First-principles data

When TiMo3S4Se4 [#25] is calculated with r2SCAN+rVV10, the volume is 19.6 Å³/atom.

When Ga4Sb3Bi [#8] (Cm-ordered, unlike-pair fraction 46%) is calculated with GGA-PBEsol, the volume is 29.3 Å³/atom.

When Sm2NiAlO6 [#123] (under 4.5 GPa) is calculated with GGA-PBE, the density of states within about 0.2 eV of the Fermi level is 1.326 states/eV per atom, the spin polarisation near the Fermi level is 93.24 % and the largest spin moment on one atom is 5.096 μB.

When Na2TaBiO6 [#123] is calculated with GGA-PBE, the lattice constant a is 4.081 Å, the lattice constant c is 8.173 Å, the density is 6.489 g/cm³, the mean distance to the nearest neighbour is 2.169 Å, the shortest distance from Bi to its first shell of neighbours is 2.040 Å and the longest distance from Bi to its first shell of neighbours is 2.131 Å.

We ran GGA-PBE on MnRh3B2C2 [#187] and found that its density of states within about 0.2 eV of the Fermi level is 0.285 states/eV per atom.

We ran GGA-PBEsol on TaVS5 [#11] and found that its energy of formation is -0.59 eV/atom.

We ran HSE06+D3(BJ) on trigonal Te [P3121] (+1.5% biaxial strain in the (10-10) plane, other dimensions held) and found that its theoretical smallest direct gap is 0.604 eV. When unstrained Te (P3221) is measured, the band gap is 0.33 eV.

We ran PBEsol+D3(BJ) on Mg2CdZnS4 [#8] and found that its volume is 22.0 Å³/atom.

When cubic CaTiO3 is calculated with GGA-PBE, the shear modulus (Hill average) is 106.5 GPa, the Young's modulus (Hill average) is 266.0 GPa, the elastic constant C11 is 330.5 GPa, the elastic constant C12 is 99.03 GPa and the elastic constant C44 is 100.8 GPa. Measurements on CaTiO3 (perovskite, Pnma) find a shear modulus of 104 GPa.

When GaAlNAs [#160] (+0.5% uniaxial deformation along [0001]) is calculated with GGA-PBE, the density of states within about 0.2 eV of the Fermi level is 0.161 states/eV per atom, the mean Fermi velocity is 4.886 10⁵ m/s, the energy relative to the unstrained cell is 0.245 meV/atom and the uniaxial stress, positive in tension is 0.939 GPa.

We ran rev-vdW-DF2 on α-GeSe [Pnma] (-3% biaxial strain in the (100) plane) and found that its longest distance from Ge to its first shell of neighbours is 2.595 Å and its strain normal to the (100) plane is 0.798 %.

We ran LDA on AlCu [#187] (+1% uniaxial deformation along [1-100]) and found that its volume is 12.7 Å³/atom. Measurements on unstrained AlCu (C2/m) find a volume of 14.03 Å³/atom (diffraction).

We ran GGA-PBEsol on ZrSe2 [#225] (remark: doubtful) and found that its density of states within about 0.2 eV of the Fermi level is 0.499 states/eV per atom.

We ran GGA-PBE on AuAsO2 [P4mm] and found that its volume is 14.4 Å³/atom.

When 1T-TiSe2 [P-3m1] (at 2 GPa) is calculated with r2SCAN+rVV10, the density of states within about 0.2 eV of the Fermi level is 0.254 states/eV per atom and the mean Fermi velocity is 4.338 10⁵ m/s.

When Al3PAs2 [P3m1] (+2.4% biaxial strain in the (0001) plane, other dimensions held) is calculated with GW (G0W0 from PBE), the theoretical band gap is 1.97 eV.